HSE06 hybrid DFT gives Cd substituting for Ga (6-fold site) in α-Ga4GeO8 (C2/m) (1 in 8) (remark: doubtful: a hybrid seldom loses a moment, so this one has probably kept a false state from its start) a calculated widest gap in the density of states around EF of 3.340 eV, a calculated energy separation between the highest filled and lowest empty states of 0.000 eV, a total spin magnetic moment of the cell of 0.000 Bohr magnetons and a maximum local spin moment of 0.002 Bohr magnetons.
SCAN gives the point defect Se_S (next to 1 Hf, 1 Sn and 1 Zr) in monoclinic Sn2ZrHfS8 (C2/m, no. 12) (1/16 substitution) a calculated widest gap in the density of states around EF of 0.558 eV and a calculated energy separation between the highest filled and lowest empty states of 0.558 eV.
HSE06 hybrid DFT predicts that a neutral Ar interstitial in SrYAgSe3 (C2/m) (36-atom cell) has a calculated widest gap in the density of states around EF of 1.625 eV and a calculated energy separation between the highest filled and lowest empty states of 1.625 eV.
HSE06 hybrid DFT gives RbCaH6N3 (C2/c) a calculated widest gap in the density of states around EF of 3.527 eV and a calculated energy separation between the highest filled and lowest empty states of 3.527 eV.
HSE06 hybrid DFT predicts that the point defect Ni_Zr in scheelite-type zirconium germanate (1/4 substitution) has a calculated widest gap in the density of states around EF of 3.402 eV and a calculated energy separation between the highest filled and lowest empty states of 1.892 eV.
DSH predicts that Mg substituting for Hf in HfS3 (P21/m) (12.5% Mg) (remark: doubtful: the cells may be in different spin or electronic states, so their differences needn't come from the stated change) has a calculated widest gap in the density of states around EF of 1.344 eV, a calculated energy separation between the highest filled and lowest empty states of 1.344 eV, a total spin magnetic moment of the cell of 2 Bohr magnetons and a maximum local spin moment of 0.299 Bohr magnetons. When undoped HfS3 (ZrSe3 type, P21/m) is measured, the optical gap is 1.95 eV (diffuse reflectance spectroscopy).
DFT (PBEsol) gives the point defect Pb_Na (6-fold site) in monoclinic ZnNa2Ge2S6 (Cc, no. 9) (1/8 substitution) a calculated widest gap in the density of states around EF of 1.858 eV and a calculated energy separation between the highest filled and lowest empty states of 0.000 eV. Experimentally, undoped ZnNa2Ge2S6 (Cc) has a band gap of 3.25 eV.
r2SCAN meta-GGA gives a 2D sheet of Mo2W3S10 a calculated widest gap in the density of states around EF of 1.774 eV and a calculated energy separation between the highest filled and lowest empty states of 1.774 eV.
HSEsol+SOC predicts that stannite copper zinc germanium selenide (I-42m, no. 121) (remark: doubtful) has a calculated widest gap in the density of states around EF of 0.821 eV. Measurements on Cu2ZnGeSe4 (tetragonal) find a band gap of 1.63 eV.
TASK predicts that monoclinic Mg5P8 (C2/m, no. 12) has a calculated widest gap in the density of states around EF of 1.465 eV and a calculated energy separation between the highest filled and lowest empty states of 1.465 eV.
rMS-RPBEl gives the point defect Sc_Sr in orthorhombic SrH2O2 (Pnma, no. 62) (1/8 substitution) a calculated widest gap in the density of states around EF of 3.233 eV and a calculated energy separation between the highest filled and lowest empty states of 0.553 eV.
r²SCAN+rVV10 predicts that the point defect S_Se (next to 3 Sb) in trigonal Sn2Sb2Se5 (P-3m1, no. 164) (5% S-doped) has a calculated widest gap in the density of states around EF of 0.294 eV and a calculated energy separation between the highest filled and lowest empty states of 0.294 eV.
DFT (PBEsol) predicts that the point defect Se_Bi⁰ in triclinic BiBaSe3 (P-1, no. 2) (supercell of 30 atoms) (remark: doubtful: the cell isn't fully relaxed) has a calculated widest gap in the density of states around EF of 0.506 eV and a calculated energy separation between the highest filled and lowest empty states of 0.000 eV. Experiment gives undoped BiBaSe3 (orthorhombic BiBaSe3 type, P212121) a band gap of 0.9 eV (powder, 300 K, diffuse reflectance).
r2SCAN meta-GGA predicts that monoclinic AgS2 (Cc, no. 9) has a calculated widest gap in the density of states around EF of 1.821 eV and a calculated energy separation between the highest filled and lowest empty states of 1.821 eV.
HSE06+D3(BJ) predicts that the point defect N_O (site 1 of 3) in orthorhombic trivanadium heptoxide (Pmmn, no. 59) (1/28 substitution) (remark: doubtful) has a calculated widest gap in the density of states around EF of 1.816 eV.
DSH gives the point defect Ti_Sc in rhombohedral ScCsS2 (R-3m, no. 166) (1/7 substitution) (remark: doubtful) a calculated widest gap in the density of states around EF of 3.299 eV.
DFT (PBEsol) predicts that a neutral As vacancy (site 5 of 6) in InAl7As8 (Pmm2) (32-atom cell) (remark: doubtful: the moment doesn't fit the electron count, so bands are partly filled on this k-mesh) has a calculated widest gap in the density of states around EF of 0.311 eV and a calculated energy separation between the highest filled and lowest empty states of 0.000 eV.
HSE06+D3(BJ) gives the point defect Se_Br in tetragonal Y2O2BrI (P4mm, no. 99) (1/4 substitution) a calculated widest gap in the density of states around EF of 3.009 eV, a calculated energy separation between the highest filled and lowest empty states of 1.198 eV and a total spin magnetic moment of the cell of 1 Bohr magnetons.
CAM-B3LYP predicts that the point defect Mn_Hf in CdI2-type hafnium disulfide (1/9 substitution) has a calculated widest gap in the density of states around EF of 3.608 eV, a calculated energy separation between the highest filled and lowest empty states of 3.608 eV, a total spin magnetic moment of the cell of 3 Bohr magnetons and a maximum local spin moment of 3.462 Bohr magnetons. As measured, undoped HfS2 (1T, CdI2-type, P-3m1) has a band gap of 1.99 eV (300 K, optical absorption).
r²SCAN+rVV10 gives monoclinic Ti2PbSrO6 (C2/m, no. 12) a calculated widest gap in the density of states around EF of 2.952 eV and a calculated energy separation between the highest filled and lowest empty states of 2.952 eV. In experiments on Pb0.5Sr0.5TiO3 (alloy), the optical gap is 3.55 eV (film).
r²SCAN+rVV10 predicts that WMo3S6Se2 (Imm2) has a calculated widest gap in the density of states around EF of 0.810 eV and a calculated energy separation between the highest filled and lowest empty states of 0.810 eV.
HSE06 hybrid DFT predicts that Li substituting for Na in NaVO2F2 (P21) (1 in 4) has a calculated widest gap in the density of states around EF of 3.760 eV and a calculated energy separation between the highest filled and lowest empty states of 3.760 eV.
rVV10 gives the point defect W_Re (7-fold site) in monoclinic rhenium triiodide (P2_1/m, no. 11) (1/6 substitution) a calculated widest gap in the density of states around EF of 0.501 eV and a calculated energy separation between the highest filled and lowest empty states of 0.077 eV.
HSE06 hybrid DFT predicts that tetragonal magnesium tantalate (P4_2/mnm, no. 136) has a calculated widest gap in the density of states around EF of 4.441 eV and a calculated energy separation between the highest filled and lowest empty states of 4.441 eV. As measured, it has an optical gap of 4.28 eV (at an unstated temperature, from the absorption edge in transmission, on a single crystal).
r2SCAN meta-GGA predicts that the point defect N_P in tetragonal gallium phosphide (P4_2/mnm, no. 136) (1/16 substitution) has a calculated widest gap in the density of states around EF of 1.278 eV and a calculated energy separation between the highest filled and lowest empty states of 1.278 eV. Experimentally, undoped GaP (zincblende, F-43m) has a band gap of 2.3 eV (300 K).
DSH predicts that the point defect Sb_Mg in double perovskite La2MgGeO6 (1/7 substitution) (remark: doubtful) has a calculated widest gap in the density of states around EF of 2.166 eV.
M05-2X predicts that the point defect Ge_Sb in triclinic Cu2Ba3Cs2Sb2S10 (P-1, no. 2) (1/4 substitution) (remark: doubtful) has a calculated widest gap in the density of states around EF of 3.098 eV and a calculated energy separation between the highest filled and lowest empty states of 3.098 eV.
PBE0 predicts that the point defect As_P in trigonal Co2CaP2 (P3_221, no. 154) (16.7% As-doped) (remark: doubtful) has a calculated widest gap in the density of states around EF of 1.292 eV and a calculated energy separation between the highest filled and lowest empty states of 1.292 eV.
DD-r²SCANH gives the point defect V_N⁰ (site 1 of 3) in rhombohedral Ga6N5P (R3, no. 146) (supercell of 24 atoms) (remark: doubtful) a calculated widest gap in the density of states around EF of 0.923 eV.
HSE06+D3(BJ) gives Ga2Se3 (C2/m) a calculated widest gap in the density of states around EF of 1.982 eV and a calculated energy separation between the highest filled and lowest empty states of 1.982 eV. When Ga2Se3 (β, Cc) is measured, the band gap is 1.98 eV (300 K, indirect, optical absorption).
r²SCAN+D3(BJ)-ATM predicts that vanadium substituting for Mo in a sheet of molybdenum ditelluride (1/12 substitution) has a calculated widest gap in the density of states around EF of 1.088 eV and a calculated energy separation between the highest filled and lowest empty states of 0.000 eV.
HSE06 hybrid DFT predicts that Se substituting for As (site 2 of 3) in Ga4Al2PAs5 (R3) (1 in 20) has a calculated widest gap in the density of states around EF of 1.506 eV and a calculated energy separation between the highest filled and lowest empty states of 0.000 eV.